AlGa₂PSb₂ (I4̄m2, #119) was studied in HLE17, where its calculated lowest direct band-gap energy E_dir equals 0.737 eV.
Within DD-RSH-CAM, RbAg₂H₂F (I4/mmm, #139) is found to have a calculated lowest direct band-gap energy E_dir of 2.712 eV.
Within HSE06 hybrid DFT, 4H-zinc sulphide is found to have a calculated lowest direct band-gap energy E_dir of 3.442 eV. Measurements on it find a band gap of 3.85 eV (4H).
Within mBEEF, Ge2Bi2STe4 (R3m) is found to have a calculated lowest direct band-gap energy E_dir of 0.933 eV.
Within MS2, TlGaSSe (C2/m) (+3% uniaxial strain along [100]) is found to have a calculated lowest direct band-gap energy E_dir of 0.953 eV.
Within MGGAC, Y₃CuSe₆ (P1̄, #2) (remark: doubtful: the gap is so narrow that the bands may be crossed or inverted) is found to have a calculated lowest direct band-gap energy E_dir of 0.294 eV.
Within HSE06 hybrid DFT, SnGe₆Si (I4̄, #82) is found to have a calculated lowest direct band-gap energy E_dir of 0.735 eV.
RbTlIn2Cl4 (P2/m) (+3.6% biaxial strain in the (010) plane, other dimensions held) was studied in SCAN, where its calculated lowest direct band-gap energy E_dir equals 2.696 eV.
Within LAK, ferroelectric orthorhombic hafnia (+1% strain along [100], no Poisson relaxation) is found to have a calculated lowest direct band-gap energy E_dir of 5.284 eV. In the lab, unstrained HfO2 (phase not stated) shows a smallest direct gap of 5.9 eV.
Within RS-DDH, Tl₃In₂Cl₂Br₃ (Cm, #8) (under biaxial strain of -1.2% in the (001) plane) is found to have a calculated lowest direct band-gap energy E_dir of 3.129 eV.
BeAg₂GeS₄ (I4̄, #82) (shear strain of +3.38% between the [110] and [001] directions) was studied in DFT-LDA, where its calculated lowest direct band-gap energy E_dir equals 1.279 eV.
NOF (P212121) was studied in HSE06+D3(BJ) (remark: doubtful: it relaxed to a cell whose proportions differ from the given one's by over 8%), where its calculated lowest direct band-gap energy E_dir equals 5.507 eV.
AgAlS2 (R-3m) was studied in r2SCAN meta-GGA, where its calculated lowest direct band-gap energy E_dir equals 2.595 eV. Measurements on AgAlS2 (I-42d) find a band gap of 3.19 eV (the energy of the direct band-edge exciton, at 300 K, by thermoreflectance spectroscopy, on a single crystal).
Within LC-ωPBE, ZnAlAsS (R3m, #160) (under biaxial strain of -3.6% in the (0001) plane) is found to have a calculated lowest direct band-gap energy E_dir of 6.935 eV.
Within HSE06 hybrid DFT, AgSbF6 (R-3) (at 6 GPa) is found to have a calculated lowest direct band-gap energy E_dir of 3.889 eV.
Sc2InAlN4 (Cmmm) was studied in DD-r²SCANH, where its calculated lowest direct band-gap energy E_dir equals 2.002 eV.
Ag2HfCl2Br4 (C2/m) was studied in HSE06 hybrid DFT, where its calculated lowest direct band-gap energy E_dir equals 3.554 eV.
MgBi4O8 (P-1) (+2% biaxial strain in the (001) plane, other dimensions held) was studied in HSE06 hybrid DFT, where its calculated lowest direct band-gap energy E_dir equals 2.107 eV, its strain-induced change in total energy equals 7.774 meV per atom and its direction-averaged in-plane stress σ_ip (positive for tension) equals 3.938 GPa.
Within DFT-LDA, NaCuS (P6₃/mmc, #194) is found to have a calculated lowest direct band-gap energy E_dir of 0.266 eV.
In₄GaPAs₄ (R3m, #160) (under biaxial strain of +1.5% in the (0001) plane) was studied in EV93, where its calculated lowest direct band-gap energy E_dir equals 0.247 eV.
Within HSE06 hybrid DFT, Al₂CS (P4̄m2, #115) is found to have a calculated lowest direct band-gap energy E_dir of 2.306 eV.
Within MS2, AgHg2ScSe4 (I-42m) (on the lattice of AgHg2AlSe4) is found to have a calculated lowest direct band-gap energy E_dir of 0.915 eV.
NaH₂N (P4̄2₁m, #113) (under biaxial strain of -0.5% in the (001) plane) was studied in rSCAN, where its calculated lowest direct band-gap energy E_dir equals 3.058 eV.
MgO (Fm-3m) (+1.5% uniaxial strain along [111]) was studied in DD-RSH-CAM, where its calculated lowest direct band-gap energy E_dir equals 8.307 eV. Measurements on unstrained MgO (rock-salt, Fm-3m) find a band gap of 7.8 eV (approximate).